Computed values

Calculations on Po3Bi2 (space group R-3m) with r2SCAN+D3(BJ) yield a length of lattice vector a of 4.499 angstrom, a unit cell dimension c of 31.41 angstrom, a density of 9.456 g/cm³ and a ⟨dNN⟩ of 3.187 angstrom.
Calculations on PtSnS3Te (space group P3m1) (uniaxially strained by +0.8% along [11-20]) with r2SCAN+rVV10 yield a length of lattice vector a of 3.688 angstrom, a unit cell dimension c of 11.66 angstrom, a density of 6.463 g/cm³, a ⟨dNN⟩ of 2.551 angstrom, a distance from platinum to the closest atom in its first coordination shell of 2.420 angstrom and a longest Pt–X distance (X = first-shell neighbor) of 2.432 angstrom.
Calculations on InHf3P (space group Cmcm) with r²SCAN yield a length of lattice vector a of 3.591 angstrom, a length of lattice vector b of 11.86 angstrom, a unit cell dimension c of 9.735 angstrom, a density of 10.92 g/cm³, a ⟨dNN⟩ of 2.590 angstrom and a distance from hafnium to the closest atom in its first coordination shell of 2.479 angstrom.
With r²SCAN, we obtain for Ag5Mn (space group Cmmm) a length of lattice vector a of 4.088 angstrom, a length of lattice vector b of 12.30 angstrom, a unit cell dimension c of 4.073 angstrom, a density of 9.632 g/cm³ and a ⟨dNN⟩ of 2.876 angstrom.
Calculations on WNb2HfO10 (space group P4) (at p = 10 GPa) with HSE yield a length of lattice vector a of 6.633 angstrom, a unit cell dimension c of 3.898 angstrom, a density of 6.856 g/cm³, a ⟨dNN⟩ of 1.825 angstrom and a mean Nb-site bond distance (CN = 4) of 1.833 angstrom.
Calculations on alpha-KrF2 (space group I4/mmm) with HSE06+D3 yield a length of lattice vector a of 4.270 angstrom, a unit cell dimension c of 6.584 angstrom, a density of 3.369 g/cm³, a ⟨dNN⟩ of 1.878 angstrom, a distance from fluorine to the closest atom in its first coordination shell of 1.878 angstrom and a longest F–X distance (X = first-shell neighbor) of 1.878 angstrom. In experiments on it, a = 4.179, c = 6.489 Å (single crystal, 148 K, single-crystal X-ray diffraction). In experiments on KrF2 (solid), the density is 3.24 g/cm³.
Calculations on Xe (space group Fm-3m) with HSE06+D3 yield a length of lattice vector a of 6.599 angstrom, a density of 3.035 g/cm³ and a ⟨dNN⟩ of 4.666 angstrom. Experimentally, Xe (Fm-3m) has a = 6.25 Å (fcc). Experimentally, Xe (fcc, Fm-3m) has a density of 3560 kg/m³.
Calculations on Ga7As6Sb (space group R3m) ((0001) in-plane biaxial strain of +3%) with r²SCAN yield a length of lattice vector a of 4.178 angstrom, a unit cell dimension c of 68.72 angstrom, a density of 5.080 g/cm³, a ⟨dNN⟩ of 2.473 angstrom, a distance from arsenic to the closest atom in its first coordination shell of 2.451 angstrom and a longest As–X distance (X = first-shell neighbor) of 2.529 angstrom.
With r2SCAN+D3(BJ), we obtain for C4H3Cl2NS (space group P21/c) (at p = 1.5 GPa) a length of lattice vector a of 3.953 angstrom, a length of lattice vector b of 16.37 angstrom, a unit cell dimension c of 8.791 angstrom, a density of 1.964 g/cm³, a ⟨dNN⟩ of 1.329 angstrom and a distance from nitrogen to the closest atom in its first coordination shell of 1.296 angstrom. When C4H3Cl2NS (P21/c) is measured, a = 4.243, b = 17.151, c = 9.164 Å (single crystal, 293 K, single-crystal X-ray diffraction, on the paper's own axes).
With r²SCAN, we obtain for MoMg2O5 (space group Cmcm) (at p = 15 GPa) a length of lattice vector a of 3.781 angstrom, a length of lattice vector b of 9.463 angstrom, a unit cell dimension c of 9.597 angstrom, a density of 4.344 g/cm³, a ⟨dNN⟩ of 1.888 angstrom and a distance from magnesium to the closest atom in its first coordination shell of 1.925 angstrom.
Calculations on Al2Ga3InMn6 (space group Cm) with GGA-PBEsol yield a length of lattice vector a of 7.716 angstrom, a length of lattice vector b of 7.223 angstrom, a unit cell dimension c of 6.070 angstrom, a density of 7.324 g/cm³, a ⟨dNN⟩ of 2.590 angstrom and a β angle of the conventional unit cell of 108.5 degrees.
With GGA-PBEsol, we obtain for Hf4CrC2N3 (space group I4mm) (remark: not the ground state) a length of lattice vector a of 3.162 angstrom, a unit cell dimension c of 22.41 angstrom, a density of 12.33 g/cm³ and a ⟨dNN⟩ of 2.174 angstrom.
With r²SCAN, we obtain for GaCd3In4Zr8 (space group I4/mmm) (uniaxially strained by -1% along [001]) a length of lattice vector a of 6.305 angstrom, a unit cell dimension c of 17.11 angstrom, a density of 7.793 g/cm³, a ⟨dNN⟩ of 3.061 angstrom, a distance from indium to the closest atom in its first coordination shell of 3.120 angstrom and a longest In–X distance (X = first-shell neighbor) of 3.153 angstrom.
With HSE, we obtain for AlCuSiTe4 (space group I-4) ((001) in-plane biaxial strain of -1%) a length of lattice vector a of 6.037 angstrom, a unit cell dimension c of 11.33 angstrom, a density of 5.060 g/cm³, a ⟨dNN⟩ of 2.550 angstrom, a distance from silicon to the closest atom in its first coordination shell of 2.525 angstrom and a longest Si–X distance (X = first-shell neighbor) of 2.525 angstrom. As measured, unstrained AlCuSiTe4 (tetragonal) has a density of 4.86 g/cm³ (calculated from X-ray cell).
Calculations on Cd5BeTe6 (space group P3m1) with r²SCAN yield a length of lattice vector a of 4.520 angstrom, a unit cell dimension c of 22.52 angstrom, a density of 5.572 g/cm³, a ⟨dNN⟩ of 2.743 angstrom, a distance from cadmium to the closest atom in its first coordination shell of 2.813 angstrom and a longest Cd–X distance (X = first-shell neighbor) of 2.834 angstrom.
Calculations on SnPbO3 (space group I4/mcm) with HSE yield a length of lattice vector a of 5.707 angstrom, a unit cell dimension c of 8.255 angstrom, a density of 9.237 g/cm³, a ⟨dNN⟩ of 2.172 angstrom, a distance from lead to the closest atom in its first coordination shell of 2.631 angstrom and a longest Pb–X distance (X = first-shell neighbor) of 2.853 angstrom. Experimentally, SnPbO3 (phase not stated) has a density of 8.1 g/cm³.
Calculations on ordered Ta0.5Nb0.5Mo6 (space group R-3) ((0001) in-plane biaxial strain of -0.75%) with r²SCAN yield a length of lattice vector a of 11.76 angstrom, a unit cell dimension c of 5.546 angstrom, a density of 10.69 g/cm³, a ⟨dNN⟩ of 2.707 angstrom, a distance from tantalum to the closest atom in its first coordination shell of 2.748 angstrom and a longest Ta–X distance (X = first-shell neighbor) of 2.773 angstrom.
Calculations on Sr2ScRuO6 (space group Fm-3m) with r²SCAN (remark: not the ground state) yield a length of lattice vector a of 8.004 angstrom, a density of 5.405 g/cm³ and a ⟨dNN⟩ of 2.130 angstrom.
With r²SCAN, we obtain for Ru12LaB6 (space group R-3m) a length of lattice vector a of 10.06 angstrom, a unit cell dimension c of 8.124 angstrom, a density of 9.916 g/cm³ and a ⟨dNN⟩ of 2.248 angstrom.
With r²SCAN, we obtain for Mn6BSi2 (space group P-62m) (NM calculation) a length of lattice vector a of 6.257 angstrom, a unit cell dimension c of 2.690 angstrom, a density of 7.221 g/cm³ and a ⟨dNN⟩ of 2.242 angstrom.
With HSE06+D3, we obtain for HfS3 (space group P21/m) (-0.5% uniaxial strain along [010]) a length of lattice vector a of 5.083 angstrom, a length of lattice vector b of 3.560 angstrom, a unit cell dimension c of 9.139 angstrom, a density of 5.555 g/cm³, a ⟨dNN⟩ of 2.311 angstrom and a distance from hafnium to the closest atom in its first coordination shell of 2.566 angstrom. As measured, HfS3 (monoclinic ZrSe3-type, P21/m) has a = 5.114, b = 3.608, c = 8.974 Å (powder XRD, on the paper's own axes). As measured, unstrained HfS3 (P21/m) has a density of 5.7 g/cm³.
With HSE, we obtain for ordered In0.6Al0.4Sb0.6As0.4 (space group Cm) (at p = 1.5 GPa) a length of lattice vector a of 14.43 angstrom, a length of lattice vector b of 4.347 angstrom, a unit cell dimension c of 10.60 angstrom, a density of 5.239 g/cm³, a ⟨dNN⟩ of 2.565 angstrom and a distance from arsenic to the closest atom in its first coordination shell of 2.444 angstrom.
With rVV10, we obtain for C18H10Cl2N2O4 (space group P21/c) a length of lattice vector a of 12.13 angstrom, a unit cell dimension c of 17.44 angstrom, a density of 1.779 g/cm³, a ⟨dNN⟩ of 1.211 angstrom and a β angle of the conventional unit cell of 114.2 degrees.
With r2SCAN+D3(BJ), we obtain for VOBr2 (space group Immm) (no spin) a length of lattice vector a of 3.587 angstrom, a length of lattice vector b of 3.430 angstrom, a unit cell dimension c of 13.08 angstrom, a density of 4.679 g/cm³ and a ⟨dNN⟩ of 2.154 angstrom.